Simulation summary

SG4 predicts that rhombohedral Al in R3̄m has a volume of 16.1 Å³ per atom. Measurements on Al (Fm-3m) find a volume of 16.60 Å³/atom (diffraction).
TM gives tetragonal AuIn₂ in I4/mcm a volume of 21.5 Å³ per atom. In experiments on AuIn2 (Fm-3m), the volume is 22.91 Å³/atom (diffraction).
HSEsol predicts that tetragonal Ba₂InO₄ in I4/mmm has a volume of 16.3 Å³ per atom.
r2SCAN gives tetragonal ordered PbSe₀.₂₅Te₀.₇₅ in P4/mmm a volume of 33.6 Å³ per atom.
r2SCAN gives rhombohedral ordered MgSe₀.₅Te₀.₅ in R3̄m (biaxially strained by -2.4% in the (0001) plane) a volume of 22.5 Å³ per atom.
rev-vdW-DF2 gives orthorhombic Mg₂Si₃ in Pnnm (remark: doubtful: the cell isn't fully relaxed) a volume of 19.8 Å³ per atom.
vdW-DF-cx gives Rb4AuBr3 in Cmmm a volume of 41.0 Å³ per atom.
r²SCAN0+SOC gives tetragonal Ba₂TlSbO₆ in I4/m a volume of 14.5 Å³ per atom.